hexagonal VSe [P63/mmc], ε_biax = -1.6% in the (0001) plane
functional: GGA-PBEsol
remark: not the ground state
total magnetic moment per atom: 0.96 Bohr magnetons per atom

rhombohedral Ba2LaRuO6 [R-3], ε_biax = -0.75% in the (0001) plane
functional: LDA
remark: not the ground state
total magnetic moment per atom: 0.29 Bohr magnetons per atom

CrIr3 [Pm-3m], +3% uniaxial strain along [111]
functional: HSE
remark: doubtful
total magnetic moment per atom: 0.33 Bohr magnetons per atom

cubic NiSb2 [Fm-3m], in the PtSb2 lattice
functional: r²SCAN
total magnetic moment per atom: 0.00 Bohr magnetons per atom

monoclinic Gd2Si2O7 [C2/m], ε_biax = +1.5% in the (100) plane
functional: r²SCAN
total magnetic moment per atom: 1.27 Bohr magnetons per atom

cubic Ti [Pm-3n]
functional: PBEsol+SOC
total magnetic moment per atom: 0.57 Bohr magnetons per atom

tetragonal CuAgMnSiTe4 [I-4]
functional: HSE
total magnetic moment per atom: 0.62 Bohr magnetons per atom

rhombohedral CaMnF6 [R-3], ε_biax = +1.5% in the (0001) plane
functional: HISS
total magnetic moment per atom: 0.38 Bohr magnetons per atom

SrCo2Ge2 [I4/mmm], on the lattice of SrRu2Ge2
functional: PBEsol+SOC
total magnetic moment per atom: 0.24 Bohr magnetons per atom

Co4Rh [I4/m], -1% biaxial strain in the (001) plane
functional: LDA
total magnetic moment per atom: 1.44 Bohr magnetons per atom

cubic MnAl [Pm-3m], ε_biax = -1% in the (111) plane
functional: LDA
total magnetic moment per atom: 0.89 Bohr magnetons per atom

tetragonal FeRhSi2 [P4/mmm]
functional: mBEEF
total magnetic moment per atom: 0.28 Bohr magnetons per atom

tetragonal Mn3Fe2 [P4/mmm]
functional: r²SCAN
remark: doubtful: it relaxed to a cell whose proportions differ from the given one's by over 8%
total magnetic moment per atom: 2.47 Bohr magnetons per atom

tetragonal MgMoNi2C [P4/mmm]
functional: MVS
total magnetic moment per atom: 0.33 Bohr magnetons per atom

MnNi3Ga2 [P-3m1], -0.75% biaxial strain in the (0001) plane
functional: GGA-PBEsol
total magnetic moment per atom: 0.64 Bohr magnetons per atom

orthorhombic MnCo [Cmmm]
functional: LDA
remark: not the ground state
total magnetic moment per atom: 0.00 Bohr magnetons per atom

tetragonal TiAu2Cu [P4/mmm]
functional: mBEEF
total magnetic moment per atom: 0.22 Bohr magnetons per atom

cubic CoFe7 [Fm-3m]
functional: PBEsol+SOC
remark: doubtful
total magnetic moment per atom: 0.33 Bohr magnetons per atom

Ti3RuCd2 [P4/mmm]
functional: AM05
total magnetic moment per atom: 0.00 Bohr magnetons per atom

La2Cr2O3Se2 [I4/mmm]
functional: HSE
remark: not the ground state
total magnetic moment per atom: 0.89 Bohr magnetons per atom

hexagonal Mo2Co3Ag [P-6m2], in the Mo2Co3Ni lattice
functional: GGA-PBEsol
remark: doubtful: the cells may be in different spin or electronic states, so their differences needn't come from the stated change
total magnetic moment per atom: 0.06 Bohr magnetons per atom

trigonal Mn2PtNi9 [P-3m1]
functional: optB88-vdW
total magnetic moment per atom: 1.01 Bohr magnetons per atom

Ba2OsBiO6 [R-3]
functional: r2SCAN+rVV10
remark: not the ground state
total magnetic moment per atom: 0.30 Bohr magnetons per atom

orthorhombic YMnNiGe2 [F222]
functional: HSE
total magnetic moment per atom: 0.88 Bohr magnetons per atom

tetragonal TbOF [P4/nmm]
functional: HLE17
total magnetic moment per atom: 2.00 Bohr magnetons per atom

tetragonal Y3Co2Ga [P4/mmm]
functional: LDA
remark: doubtful
total magnetic moment per atom: 0.12 Bohr magnetons per atom

tetragonal Fe2CoGe [P4/mmm]
functional: r²SCAN
total magnetic moment per atom: 1.83 Bohr magnetons per atom
measured: Fe2CoGe (F-43m): saturation moment per atom 1.25 μB (polycrystal, 5 K, SQUID magnetometry at 5 T)

orthorhombic HfNiPtPd [Pmmm], in the HfRhPtPd lattice
functional: LDA (VWN)
total magnetic moment per atom: 0.00 Bohr magnetons per atom

Cd2MnI5Cl [Cm], +3% uniaxial strain along [100], other dimensions held
functional: DSH
total magnetic moment per atom: 0.56 Bohr magnetons per atom

trigonal Fe2Co [P-3m1], +3% biaxial strain in (0001), no Poisson relaxation
functional: LDA
total magnetic moment per atom: 2.30 Bohr magnetons per atom

orthorhombic MnFe2Sn3 [Cmmm]
functional: GGA-PBEsol
total magnetic moment per atom: 0.87 Bohr magnetons per atom

trigonal VSn2S2Se4 [P3m1], in the TaSn2S2Se4 lattice
functional: rVV10+SOC
total magnetic moment per atom: 0.12 Bohr magnetons per atom